DFT results

CuSrLiF6 (space group P312), +1.5% uniaxial strain along [1-100] by HSE => V/N 13.3 A^3/atom
Nb2H (space group C222) by SCAN => enthalpy of formation -0.19 eV per atom
CoFI (space group P21/m) by r2SCAN+rVV10 (remark: without LO-TO splitting) => highest Γ-point phonon frequency 404 cm-1
PbNi2Sc2 (space group Immm) by PET-OMat-S (machine-learned potential) => enthalpy of formation -0.39 eV per atom
WRu3N4 (space group P3m1) by PET-OMat-S (machine-learned potential) => elastic stiffness coefficient c44 128.7 GPa, Poisson's ratio (Voigt–Reuss–Hill average) 0.305, longitudinal sound speed in the polycrystalline material 6.855 km s⁻¹, polycrystalline shear wave velocity 3.632 km s⁻¹, Debye temperature from elastic constants 541.3 K
SnCu4SiS6 (space group Cm) by HSE => me* 0.25 mₑ
SbPO2F6 (space group P-1) by r2SCAN+rVV10 => me* 0.93 mₑ
OsFeC8O8 (space group C2/m) by r2SCAN+rVV10 => enthalpy of formation -0.70 eV per atom
AuRbKBr3F (space group Pm) by HSE => enthalpy of formation -1.38 eV per atom
Pd3Hf (space group Pm-3m) by r²SCAN => V/N 15.8 A^3/atom [lab value: Pd3Hf (P63/mmc): volume = 15.57 Å³/atom (diffraction)]
PdNiPt4Fe6 (space group I4/mmm) by optPBE-vdW => enthalpy of formation -0.15 eV per atom
GaAuHf (space group F-43m), +1% biaxial strain in the (001) plane by PET-OMat-S (machine-learned potential) => V/N 20.6 A^3/atom
SnSi7 (space group Cm), -1.6% biaxial strain in the (001) plane by HSE (remark: without LO-TO splitting) => highest Γ-point phonon frequency 529 cm-1
layered lithium niobite, -3% uniaxial strain along [11-20], other dimensions held by GGA-PBEsol => strain energy Es 12.56 meV atom⁻¹, uniaxial stress (tension positive) -14.72 GPa
PdMoTa2 (space group Fm-3m) by GGA-PBEsol => Debye temperature from elastic constants 286.3 K
GaLiRb2F6 (space group Fm-3m) by DFT-LDA => V/N 12.6 A^3/atom [lab value: GaLiRb2F6 (R-3m): volume = 14.17 Å³/atom (diffraction)]
SnPtS4 (space group P-3m1), at 0.5 GPa by rev-vdW-DF2 => computed direct band gap 1.264 eV
BiTaO5 (space group C2/c) by PET-OMat-S (machine-learned potential) => isotropic shear modulus μ (Hill approximation) 19.72 GPa, aggregate Young's modulus Y (VRH) 50.07 GPa, Poisson's ratio (Voigt–Reuss–Hill average) 0.270, longitudinal sound speed in the polycrystalline material 3.167 km s⁻¹, polycrystalline shear wave velocity 1.778 km s⁻¹, Debye temperature from elastic constants 225.3 K
Hf3S2Se3Te (space group P3m1) by DFT-LDA => DOS near EF (about ±0.2 eV) 0.174 states/eV per atom
β-Y2Si2O7 (space group C2/m) by revTPSS => computed Eg 5.05 eV
GePbS4 (space group I-4) by r²SCAN (remark: doubtful) => directional harmonic mean hole mass ⟨1/mh*⟩⁻¹ 0.621 mₑ
Zn5Se3Te2 (space group R3m) by DFT-LDA (remark: doubtful: it includes the strain energy of another functional's geometry) => enthalpy of formation -0.54 eV per atom
TaNO (space group I41md), -1.5% biaxial strain in the (001) plane by GGA-PBEsol (remark: without LO-TO splitting) => highest Γ-point phonon frequency 773 cm-1 [lab value: unstrained TaNO (P21/c): highest zone-centre phonon = 835 cm⁻¹ (powder, Raman at ambient conditions)]
silver(I) dicyanamide (space group Cmcm) by r2SCAN+D3(BJ) (remark: without LO-TO splitting) => highest Γ-point phonon frequency 2397 cm-1